{"formula": "MoReSe4", "sg": "P-6m2, #187", "xc": "SCAN", "remark": "doubtful: it includes the strain energy of another functional's geometry", "formation energy from the elements [eV/atom]": -0.34}
{"formula": "IrNi5Cu2Al8", "sg": "Cmmm, #65", "case": "under uniaxial strain of -2.4% in the [100] direction", "xc": "PBE", "electronic density of states near the Fermi level (within about 0.4 eV) [states/eV per atom]": 0.360}
{"formula": "face-centered cubic molybdenum", "xc": "PBE", "cell volume per atom [Å³ per atom]": 16.0, "expt.": "Mo (Im-3m): volume = 15.57 Å³/atom (diffraction)"}
{"formula": "rock-salt CsCl", "sg": "Fm-3m", "case": "at 2 GPa", "xc": "GW (G₀W₀@PBE)", "calculated smallest valence-to-conduction band gap at the same k-point [eV]": 7.747, "expt.": "CsCl (Pm-3m) at ambient pressure: band gap = 8.3 eV"}